Sr2MgIrO6 in C2/m by DFT (r2SCAN) → theoretical density 6.60 g/cm³, energy relative to competing phases -74 meV/atom, cohesive energy of the solid 5.27 eV atom⁻¹
K2PtCl6-type Rb2TiCl6 by hybrid DFT (HSE06) → calculated smallest direct gap 3.47 eV
Cu2IrO3 in C2/m by r²SCAN+rVV10 → total magnetic moment per atom 0.17 μ_B/atom
spinel Cu2GeO4 in #141 by DFT (PBEsol) → site magnetic moment (max.) 0.54 μB, magnetization 0.00 T, energy advantage of parallel spin alignment over the best alternative arrangement -52 meV per magnetic atom [expt.: ordered moment = 0.89 μB (for Cu, 2 K, neutron powder diffraction)]
TiAu in P4/nmm, no spin by DFT (r2SCAN) → mean atomic volume 16.9 Å³/atom [expt.: TiAu (Pm-3m): volume = 17.23 Å³/atom (diffraction)]
cubic Ti2VCo in #216 by DFT (r2SCAN) → total magnetic moment per atom 0.84 μ_B/atom
monoclinic CdNiF5 in #15 by r²SCAN+U → largest altermagnetic band splitting 0.18 eV, average altermagnetic spin splitting 0.025 eV, energy by which the lowest altermagnetic ordering is favored over its best non-AM competitor 0.0 meV per magnetic atom
rhombohedral ordered CaCd0.5Zn1.5 in #166 by DFT (r2SCAN) → ΔEf -0.28 eV atom⁻¹
ZnGaAlTe4 in I-4 by DFT (r2SCAN) → theoretical density 5.15 g/cm³, energy relative to competing phases 1 meV/atom, cohesive energy of the solid 2.95 eV atom⁻¹
orthorhombic YCuTeSe in #62 by DFT (r2SCAN) → theoretical density 5.74 g/cm³, energy relative to competing phases 41 meV/atom, cohesive energy of the solid 4.45 eV atom⁻¹
AgSH in Ama2 by DFT (r2SCAN) → theoretical density 4.38 g/cm³, energy relative to competing phases 9 meV/atom, cohesive energy of the solid 2.85 eV atom⁻¹
rhombohedral Ba4Cu3WO12 in #166 by DFT (r2SCAN) → mean atomic volume 13.3 Å³/atom
rhombohedral GaCrV2O6 in #146, start: r²SCAN by DFT (r²SCAN) → band gap of the r2SCAN starting point for G0W0 0.38 eV
orthorhombic Ba3CuPdO5 in #74 by DFT (r2SCAN) → mean atomic volume 17.8 Å³/atom
Sr2Pb2SmCu3O8 in P4/mmm by DFT (r2SCAN) → theoretical density 7.60 g/cm³, energy relative to competing phases 9 meV/atom
tetragonal SrPdO2 in #123 by hybrid DFT (HSE06) → ΔEf -1.69 eV atom⁻¹